Simulation summary

compound, space group, case, theory, result, experiment
CsCaBi, P4/nmm, start: r²SCAN, G0W0 from r²SCAN, "minimum over k of E_c(k) − E_v(k) in r2SCAN-based G0W0 2.20 eV; E_g,dir − E_g (G0W0 on r2SCAN) 0.13 eV", -
CoNi4B5, Cmcm, -, r²SCAN, bulk modulus K 287 GPa, -
Li8 Sb2 Te1, #139, -, GGA-PBEsol, formation energy per atom -0.74 eV/atom, -
Cu3MoO6, P1, -, "a learned potential, which relaxed it where DFT didn't", relaxed volume (MLIP only) 10.76 Å3/atom; energy of formation from structural optimisation using only a machine-learning force field -1.173 eV/atom; energy above hull after MLIP-only relaxation 90 meV/atom, -
rhombohedral BaCeO3, #167, -, GGA-PBE, ρ_calc 6.20 g/cc; energy relative to competing phases -35 meV/atom; cohesive energy 6.29 eV/atom, "BaCeO3 (perovskite type, Pnma): density = 6.355 g/cm³ (X-ray cell volume)"
CaNi3Sn2, P-62m, -, r²SCAN, formation energy per atom -0.35 eV/atom, -
Co4 Ga1 Nb2 Sn1, #166, -, GGA-PBE, formation energy per atom -0.22 eV/atom, -
Ag2 Cl6 Ir1, #148, -, r²SCAN+rVV10, atomic volume 21.6 Å3/atom, -
B4 Be1 V1, #51, -, r²SCAN, formation energy per atom -0.26 eV/atom, -
NiCoFe2Se8, P21/c, -, r²SCAN+rVV10, smallest principal value of the plasma frequency tensor 0.36 eV; largest plasma energy ħω_p along any direction 1.09 eV; r.m.s. velocity on the Fermi surface 1.63 10⁵ m/s; resistivity scaling figure of merit ρ_0 × λ 146.4 10⁻¹⁶ Ω m²; ρλ along the best axis 80.3 10⁻¹⁶ Ω m²; resistivity–mean free path product along the least favorable axis 963.3 10⁻¹⁶ Ω m², -
Li1 N2 U1, #164, -, r²SCAN, largest site-resolved magnetic moment 0.93 Bohr magnetons; magnetisation μ_0M 0.00 T; energy gain of the FM state over the most stable alternative spin configuration -9 meV per magnetic atom, -
Bi2 C43 O9, #150, -, r²SCAN+rVV10, bulk modulus K 123 GPa, -
Fe2 O1 S2 Sr1, #59, -, r²SCAN, ρ_calc 4.13 g/cc; energy relative to competing phases -6 meV/atom; cohesive energy 4.80 eV/atom, -
cubic BiMn7O12, -, -, r²SCAN, ρ_calc 6.33 g/cc; cohesive energy 4.91 eV/atom; N(E_F) 0.16 per eV per atom, -
Br1 Cl8 Cu1, #1, -, GGA-PBE, formation energy per atom -0.12 eV/atom, -
La1 Li1 O4 Si1, #60, -, HSE, magnetic moment per atom 0.00 μ_B/atom, -
Hf2ZrGeO8, I-42m, -, evGW0 from r²SCAN, smallest direct gap from eigenvalue self-consistent GW0 6.83 eV, -
Br5 Fe4 H3 O3, #1, element: Fe, PBEsol+U+V (U and V by linear response), PBEsol+U+V max. site moment 3.42 Bohr magnetons, -
Br1 Cl1 Hg2, #107, -, r²SCAN+rVV10, atomic volume 28.4 Å3/atom, -
Be1 Fe2 O12 Te4, #9, -, r²SCAN+U, atomic volume 15.3 Å3/atom, -
Lu2 O6 Pb1 Sr1, #4, -, HSE, calculated direct band gap 3.97 eV, -
B2 F2 O3 Sr1, #157, -, HSE, formation energy per atom -3.07 eV/atom, -
O6 Pb2 Sr1 Te1, #225, -, r²SCANh, calculated direct band gap 3.44 eV; ρ_calc 7.92 g/cc; energy relative to competing phases 124 meV/atom, -
monoclinic ScOF, P21/c, -, HSE, atomic volume 11.5 Å3/atom, volume = 11.46 Å³/atom (diffraction)